Simulation summary

According to r2SCAN, N4Sc2Ti3 (P-3m1) (in the Sc2Hf3N4 lattice) (remark: doubtful) has a DOS within ~0.2 eV of EF of 0.468 states/eV per atom.
At the SCAN level, CuGa3Sr2 (Pmm2) shows a DOS within ~0.2 eV of EF of 0.629 states/eV per atom.
Experimentally, MnPd2Sn (Fm-3m) has an ordered moment of 4.23 μB (for Mn, magnetic and neutron diffraction study). At the HSE06 level, MnPd2Sn (Fm-3m) shows a DOS within ~0.2 eV of EF of 0.304 states/eV per atom, a spin polarisation near the Fermi level of -7.50 % and a largest atomic spin magnetic moment of 4.500 μB.
According to PBEsol, CN3Ta2V2 (Pm) has a DOS within ~0.2 eV of EF of 0.510 states/eV per atom, an isotropic shear modulus μ (Hill approximation) of 219.5 GPa, a Young's modulus E in the Hill approximation of 541.3 GPa, a Poisson's ratio (Voigt–Reuss–Hill average) of 0.233, a longitudinal wave velocity of the polycrystalline aggregate of 7.553 km s⁻¹ and a shear sound speed (polycrystalline) of 4.456 km s⁻¹.
According to rMGGAC, CoGa2 (P4/mmm) has a DOS within ~0.2 eV of EF of 0.510 states/eV per atom and a Fermi-surface average of vF of 5.584 10⁵ m/s.
At the r2SCAN level, Cu2PbSe4Zn (I-4) shows a DOS within ~0.2 eV of EF of 0.268 states/eV per atom.
At the r²SCAN+SOC level, Hf3OTa (Pm-3m) (+4.5% axial strain in the [110] direction) shows a DOS within ~0.2 eV of EF of 0.480 states/eV per atom, a ΔE vs. the undeformed cell of 23.29 meV per atom and a uniaxial tensile stress (negative in compression) of 9.335 GPa.
According to r2SCAN, Cu3Ru (Pm-3m) (remark: doubtful) has a DOS within ~0.2 eV of EF of 0.825 states/eV per atom and a Fermi-surface average of vF of 2.971 10⁵ m/s.
According to HSE06, Ca2CuPd3 (R-3m) (in the Ca2Pd3Ag lattice) has a DOS within ~0.2 eV of EF of 0.308 states/eV per atom.
At the revTPSS level, nisbite (NiSb2) shows a DOS within ~0.2 eV of EF of 0.448 states/eV per atom.
At the r2SCAN level, CSiSn (Imm2) shows a DOS within ~0.2 eV of EF of 0.179 states/eV per atom.
According to AM05, BPtRh2Y (P4/mmm) has a DOS within ~0.2 eV of EF of 0.056 states/eV per atom.
According to LDA, AsCsNa2 (R3m) has a DOS within ~0.2 eV of EF of 0.298 states/eV per atom and a Fermi-surface average of vF of 1.284 10⁵ m/s.
According to r2SCAN, AlSe (P63/mmc) has a DOS within ~0.2 eV of EF of 0.379 states/eV per atom and a Fermi-surface average of vF of 5.511 10⁵ m/s.
At the HSE06 level, Cu3Sn (P63/mmc) (+1% biaxial strain parallel to (0001)) shows a DOS within ~0.2 eV of EF of 0.207 states/eV per atom, a ΔE vs. the undeformed cell of 1.697 meV per atom and a half-trace of the in-plane stress tensor (compression negative) of 1.854 GPa.
At the optB86b-vdW level, Ag2HgLaSi (I4mm) shows a DOS within ~0.2 eV of EF of 0.455 states/eV per atom.